Computed values

Compound & Symmetry & System & Theory & Remark & Result & lab value \\
\hline
hexagonal ZnO & P63mc & - & rigid-ion Morse (force field) & without LO-TO splitting & ω_max(Γ) 678 cm^-1 & - \\
tetragonal Y2VAsO8 & I-4m2 & - & DFT-r2SCAN & - & one-third of the trace of the high-frequency dielectric tensor 3.646; mean long-wavelength refractive index 1.909; Δn (ne − no) 0.160 & - \\
tetragonal RbLiMgTe2 & I-4m2 & - & revM11 & - & theoretical energy gap 7.33 eV & - \\
HfBr4 & P2/c & - & r2SCAN+D3(BJ) & - & maximum zone-centre vibrational frequency of the computational cell 252.3 cm^-1 & - \\
tetragonal HfZr2SiO8 & P-42m & - & DFT-PBEsol & - & electron effective mass 2.01 mₑ & - \\
HfRhPtGa & I-4m2 & - & LDA (VWN) & - & near-Fermi-level density of states (DOS, window half-width ≈ 0.2 eV) 0.255 states/eV per atom; Fermi-surface average of vF 3.110 10⁵ m/s & - \\
CuAgIn4Sn4 & Amm2 & - & vdW-DF & doubtful: the cell and its end members may not have kept one structure & ΔE_mix vs. Fmm2 AgIn2Sn2 and Fmm2 CuIn2Sn2 8.323 meV/atom & - \\
MgAs2O6 & P-31m & -2.4% uniaxial strain along [11-20], other dimensions held & DFT-r2SCAN & - & uniaxial tensile stress (negative in compression) -9.769 GPa & - \\
monoclinic V2Se5 & C2/c & - & PBEsol+DMFT & - & theoretical energy gap 0.00 eV & - \\
Zr2SnS5Se & P3m1 & at 2 GPa & HSE06+D3(BJ) & - & theoretical direct gap Eg,dir 1.823 eV & - \\
tetragonal Cd3ZnTe4 & P-4m2 & - & Stillinger-Weber (force field) & - & volume 32.5 Å^3/atom & - \\
tetragonal Au3CuCl4 & I-42m & - & AM05 & doubtful: it includes the strain energy of another functional's geometry & ΔEf 0.11 eV/atom & - \\
orthorhombic V5Pt & Cmmm & - & PET-MAD-S 1.6 (machine-learned potential) & - & volume 13.5 Å^3/atom & - \\
RbTcF6 & Fm-3m & +3% biaxial strain in the (110) plane, other dimensions held & DFT-r2SCAN & without LO-TO splitting & ω_max(Γ) 661 cm^-1 & - \\
Zn4In3HgAl4 & I4mm & - & DFT-HSE06 & doubtful: it includes the strain energy of another functional's geometry & ΔEf 0.06 eV/atom & - \\
triclinic Ir2SnGeTe8 & P-1 & - & DFT-r2SCAN & - & B0 43 GPa & - \\
gamma-Si3N4 & Fd-3m & biaxial ε∥ = +1%, (111) plane & mBJ & - & theoretical energy gap 4.57 eV & unstrained Si3N4 (cubic spinel, Fd-3m): band gap 4.8 eV (powder, soft X-ray absorption and emission spectroscopy) \\
tetragonal K2GaH5 & P4/mmm & - & RPA@r2SCAN & - & ΔEf -0.14 eV/atom & - \\
tetragonal RuSn2 & I4/mcm & biaxial ε∥ = +1%, (110) plane & DFT-r2SCAN & - & theoretical energy gap 0.00 eV & - \\
orthorhombic Co4CuAgAl2 & Cmmm & biaxial ε∥ = +3%, (001) plane & HISS & doubtful: the run may have ended in a false, metastable or unconverged electronic or spin state & magnetic moment per atom 0.87 μ_B/atom & - \\
orthorhombic Ca2CdNi2 & Immm & - & DFT-r2SCAN & - & volume 20.5 Å^3/atom & - \\
trigonal TlBiCl6 & P312 & - & r2SCAN+D3(BJ) & - & theoretical energy gap 2.15 eV & - \\
tetragonal Ga2TeSe & P4mm & - & DFT (LDA) & - & ΔEf -0.29 eV/atom & - \\
IrPtO4 & Cmmm & - & DFT-r2SCAN & - & volume 10.8 Å^3/atom & - \\